DFT results

Crystal	Symmetry	System	measured	Method	Remark	Enthalpy of formation [eV per atom]
C15 HfNi₂	-	-	-	vdW-DF-C09	-	-0.51
cubic LiMg₇	Im-3m	-	-	DFT-PBE	-	0.00
monoclinic Cd₂Zn₆S₆TeSe	Pm	-	-	BLYP+D3	-	-0.85
ScAlO3	R-3	-	-	DFT-PBE	doubtful: it includes the strain energy of another functional's geometry	-3.27
cubic TaTi₃	Fm-3m	-	-	DFT (LDA)	doubtful	0.07
TiW₂SSe₅	-	freestanding sheet	-	DFT (r2SCAN)	-	-0.80
α-quartz GeO₂	P3₁21	-	formation enthalpy = -132.58 kcal/mol (hexagonal, 298 K, fluorine bomb calorimetry)	DFT-PBE	-	-1.60
B33 ZrNi	-	-	formation enthalpy = -97.1 kJ/mol (powder, calorimetry)	DFT-PBEsol	-	-0.47
rhombohedral HfZrTi₂N₄	R-3m	-	-	DFT-PBE	-	-1.71
rhombohedral ordered Ta₀.₈Nb₀.₂C	R-3m	-	-	r2SCAN+rVV10	-	-0.73
IrNiSi2	Pmm2	-	-	DFT-PBE	doubtful: it includes the strain energy of another functional's geometry	-0.51
monoclinic CoNiGeSi	P2₁	-	-	DFT-PBE	-	-0.30